Ni2CuAl5 [Pm]
functional: SCAN
calculated Eg: 0.00 eV

HgNi [No. 221], (001)-plane biaxial strain: -1.5%
functional: HSE
calculated Eg: 0.00 eV

ScAlSi [No. 189]
functional: optB88-vdW
calculated Eg: 0.00 eV

CdZn3SeTe3 [No. 38], (010)-plane biaxial strain: +0.5%
functional: HSE
calculated Eg: 1.75 eV

ordered InAs0.4Sb0.6 [No. 160], (11-20) plane strained biaxially by +1.5%, remaining dimensions unchanged
functional: r2SCAN0
calculated Eg: 0.36 eV
observed: unstrained InAs0.4Sb0.6 (alloy, F-43m): optical gap 0.1 eV (298 K, approximate composition of gap minimum; may be raised by Moss-Burstein shift, optical absorption)

Li2ThSnSe4 [No. 10]
functional: TPSSh
calculated Eg: 1.35 eV

LaNi4Sn [No. 65]
functional: LDA+U+SOC
calculated Eg: 0.00 eV

Sr2TeBrCl [No. 156]
functional: HSE06+D3(BJ)
calculated Eg: 3.76 eV

BaSi6N8O [No. 44], (001)-plane biaxial strain: -2.4%
functional: HSE
calculated Eg: 5.63 eV

Fr2Ga2Sb2O [No. 12]
functional: r²SCAN
calculated Eg: 0.51 eV

AgFeO2 [No. 122]
functional: AM05
calculated Eg: 0.37 eV
observed: AgFeO2 (3-layer polytype, R-3m): optical gap 1.82 eV (powder, diffuse reflectance)

δ-AuSn [No. 194], uniaxially strained by +1% along [0001]
functional: HSE12
calculated Eg: 0.00 eV
observed: unstrained AuSn (B8_1, P63/mmc): band gap 0 eV (a metal, no gap)